Computed values

## Nb3TaTi4 (P4/mmm)
r2SCAN meta-GGA results
calculated density: 7.797 g/cm^3
mean distance to the closest neighbouring atom: 2.822 Å
unit-cell parameter a: 3.288 Å
lattice constant c: 12.83 Å
Ti-site bond length averaged over the 8 nearest neighbours: 2.824 Å

## Hg7Se5Te2 (R3m), +0.75% biaxial strain in the (0001) plane
DFT (PBEsol) results
average volume per atom: 30.8 A^3/atom

## Ti3GeO (Pm-3m), on the lattice of Ti3PbO
SevenNet-0 (machine-learned potential) results
bulk modulus: 95 GPa

## InGa6Sb3As4 (R3m, No. 160)
SCAN+rVV10 results
remark: doubtful: it includes the strain energy of another functional's geometry
formation energy from the elements: -0.20 eV atom⁻¹

## Fe7InAl4 (P-3m1)
MACE-MPA-0 (machine-learned potential) results
bulk modulus: 146 GPa

## ZnMg4S2Se3 (I-4m2, No. 119)
DFT (PBEsol) results
remark: doubtful
hole effective mass (harmonic mean over directions): 0.554 m₀

## MnFe2Co4Ni2 (P3m1, No. 156), fixed MnFe2Co4Pd2 cell
rVV10 results
electronic DOS in a window of about ±0.2 eV centered on the Fermi energy: 1.397 states/eV per atom
near-E_F spin polarization: -43.86 %
largest local magnetic moment (spin contribution): 2.586 Bohr magnetons

## Ba2RuCoO6 (Fm-3m, No. 225)
MACE-MPA-0 (machine-learned potential) results
Hill-averaged shear modulus G_H: 37.60 GPa
E_VRH: 102.0 GPa
single-crystal elastic constant C11: 138.4 GPa
single-crystal elastic constant C12: 107.7 GPa
single-crystal elastic constant C44: 67.37 GPa
Voigt-Reuss-Hill Poisson ratio ν_VRH: 0.356

## BaAl2Hf2O8 (P-3, No. 147)
r2SCAN meta-GGA results
single-crystal elastic constant C13: 52.76 GPa
single-crystal elastic constant C33: 95.34 GPa
single-crystal elastic constant C44: 21.18 GPa
Voigt-Reuss-Hill Poisson ratio ν_VRH: 0.345
v_L (polycrystal): 4.662 km/s
transverse acoustic velocity v_T in polycrystalline form: 2.266 km/s

## Y3RhAgPdGa3 (P-6, No. 174), [11-20] axis strained uniaxially by -1.5%
HSE06 hybrid DFT results
average volume per atom: 19.9 A^3/atom

## TaNi2B4 (Immm, No. 71), P = 3 GPa
r²SCAN+rVV10 results
average volume per atom: 8.4 A^3/atom

## Mg2CdBr6 (C2/m, No. 12)
TASK results
remark: doubtful
hole effective mass (harmonic mean over directions): 2.904 m₀

## Rb2TiBrCl5 (I4mm, No. 107)
DD-r²SCANH results
calculated E_g: 4.62 eV

## LiYBr4 (P2/m, No. 10), [010] axis strained uniaxially by -1%
HSE06+BSE results
lowest direct exciton binding energy: 0.806 eV
n(589 nm) with excitonic effects: 2.026

## Tl2PdF3Br (Amm2)
AM05 results
hole effective mass (harmonic mean over directions): 1.068 m₀

## Al4N2PSb (Amm2)
PET-MAD-S 1.6 (machine-learned potential) results
remark: doubtful: it relaxed to a cell whose proportions differ from the given one's by over 8%
lowest ω_opt(Γ) (< 0 if imaginary): 92.23 cm^-1

## TlInTe (C2/m, No. 12)
OFR2 results
remark: doubtful: it includes the strain energy of another functional's geometry
formation energy from the elements: -0.27 eV atom⁻¹

## La5P4Sb (Immm, No. 71)
PET-OMat-S (machine-learned potential) results
lowest ω_opt(Γ) (< 0 if imaginary): 57.47 cm^-1

## Ce2CuO4 (I4/mmm)
PBEsol+SOC results
electronic DOS in a window of about ±0.2 eV centered on the Fermi energy: 1.321 states/eV per atom
largest local magnetic moment (spin contribution): 0.578 Bohr magnetons
maximum magnitude of the site-projected orbital moment: 0.410 Bohr magnetons

## HfNbCoSi2 (C2/m)
r2SCAN meta-GGA results
formation energy from the elements: -0.76 eV atom⁻¹

## TiMoNi2Al4 (Pmm2, No. 25)
rev-vdW-DF2 results
average volume per atom: 13.9 A^3/atom

## NaAlGeSe4 (I-4, No. 82), fixed AgAlGeSe4 cell
HSEsol results
calculated direct gap E_g,dir: 3.057 eV

## Ba5Si (P4/mmm, No. 123)
PET-OMat-S (machine-learned potential) results
Hill-averaged shear modulus G_H: 6.97 GPa
E_VRH: 17.22 GPa
single-crystal elastic constant C11: 28.73 GPa
single-crystal elastic constant C12: 2.93 GPa
single-crystal elastic constant C13: 5.64 GPa
single-crystal elastic constant C33: 14.74 GPa

## YSc3AlN5 (Imm2, No. 44)
BEEF-vdW results
hole effective mass (harmonic mean over directions): 0.389 m₀

## Nb3P4 (Immm)
r2SCAN meta-GGA results
average volume per atom: 15.5 A^3/atom

## LaPd2Al2 (P4/nmm, No. 129)
DFT (PBEsol) results
lowest ω_opt(Γ) (< 0 if imaginary): 56.62 cm^-1

## Li2AgTaSeS3 (P1, No. 1)
DFT (PBEsol) results
remark: doubtful: the gap is so narrow that the bands may be inverted
hole effective mass (harmonic mean over directions): 1.894 m₀

## B20 manganese monogermanide, [001] axis strained uniaxially by -1.5%
DFT-LDA results
electronic DOS in a window of about ±0.2 eV centered on the Fermi energy: 0.498 states/eV per atom
near-E_F spin polarization: -8.85 %
largest local magnetic moment (spin contribution): 2.218 Bohr magnetons
lab value: unstrained MnGe (B20 cubic, P213): ordered moment 1.83 μB (for Mn, 10 K, neutron powder diffraction)

## BaSiOSe2 (P212121), on the lattice of SrSiOSe2
vdW-DF-cx results
calculated E_g: 3.12 eV

## MnTiCl6 (R-3), +1.12% shear strain between [11-20] and [0001]
MACE-MPA-0 (machine-learned potential) results
E_strain: 0.175 meV/atom
shear stress: 0.208 GPa

## La2N3 (P-3m1)
DFT (PBEsol) results
formation energy from the elements: -0.43 eV atom⁻¹

## NbV4Rh5 (P4/mmm, No. 123), [100] axis strained by +2.4%, remaining dimensions unchanged
optPBE-vdW results
electronic DOS in a window of about ±0.2 eV centered on the Fermi energy: 1.144 states/eV per atom